tetragonal InBi (P4/nmm, No. 129), (101) face, t_film = 13.8 Å; hybrid DFT (HSE06); computed band gap: 0.0 eV
tetragonal Ta4CrMn (P4/mmm, No. 123); MS-B86bl; computed band gap: 0.0 eV
orthorhombic MgZn4O5 (Immm, No. 71), (010) face, t_film = 8.5 Å; hybrid DFT (HSE06); computed band gap: 2.8 eV [lab value: Mg0.2Zn0.8O (wurtzite, P63mc): band gap = 3.58 eV (film, 300 K, UV-Vis transmittance and reflectance)]
monoclinic Pb5SnS6 (C2/m, No. 12), (010) face, t_film = 6.2 Å; DFT (LDA); computed band gap: 0.0 eV
monoclinic PtAuAg2 (C2/m, No. 12); DFT (LDA); computed band gap: 0.0 eV
monoclinic Li2NiO3 (C2/m, No. 12), (010) face, t_film = 12.6 Å; hybrid DFT (HSE06) (remark: doubtful: differences from other cells or methods may come from unequal k-meshes, smearings or other settings); computed band gap: 1.3 eV
SrCa3Ge2 (Pmc21), (110) surface, 8.5 Å film; hybrid DFT (HSE06); computed band gap: 0.4 eV
orthorhombic YScO3 (Pmn2_1, No. 31); hybrid DFT (HSE06); computed band gap: 3.7 eV [lab value: YScO3 (amorphous): band gap = 6.0 eV (film)]
tetragonal PtAg (P4/nmm, No. 129), (110) face, t_film = 5.9 Å; DFT (r2SCAN); computed band gap: 0.0 eV
orthorhombic La5CoAu2 (Pbam, No. 55); hybrid DFT (HSE06); computed band gap: 0.0 eV
monoclinic BaYCuSe3 (P2_1/m, No. 11); HISS; computed band gap: 1.9 eV
cubic Ni (Fm-3m, No. 225); PBEsol+DMFT; computed band gap: 0.0 eV [lab value: band gap = 0 eV (a metal, no gap)]
cubic SrTiF6 (Fm-3m, No. 225); DFT (r2SCAN); computed band gap: 5.5 eV
orthorhombic CsAlSe2 (Ama2, No. 40), (110) face, t_film = 11.0 Å; hybrid DFT (HSE06); computed band gap: 3.2 eV
tetragonal Sc4ZrNi5 (P4/mmm, No. 123), (110) face, t_film = 4.4 Å; hybrid DFT (HSE06); computed band gap: 0.0 eV
LiI (Fm-3m), (110) surface, 10.5 Å film; hybrid DFT (HSE06); computed band gap: 4.6 eV [lab value: bulk LiI (Fm-3m): band gap = 5.9 eV]
orthorhombic Zr4Ag3AuZn8 (Imm2, No. 44); HSEsol; computed band gap: 0.0 eV
cubic MgFeIr2 (Fm-3m, No. 225), (110) face, t_film = 4.3 Å; hybrid DFT (HSE06); computed band gap: 0.0 eV
Hg2ZnTe3 (I-4m2); hybrid DFT (HSE06); computed band gap: 0.5 eV
tetragonal Cd5S4Se (I-4, No. 82); hybrid DFT (HSE06); computed band gap: 1.9 eV
VNbO4 (C2/m), (001) surface, 12.5 Å film; HISS; computed band gap: 3.6 eV
monoclinic La2Al2SiGeO10 (C2, No. 5); OFR2; computed band gap: 4.2 eV
GeS (P3m1); rVV10; computed band gap: 0.2 eV [lab value: GeS (Pnma): band gap = 1.59 eV (single crystal, room-temperature absorption)]
Mg4LaIr2 (P42/mnm), (100) surface, 12.6 Å film; hybrid DFT (HSE06); computed band gap: 0.0 eV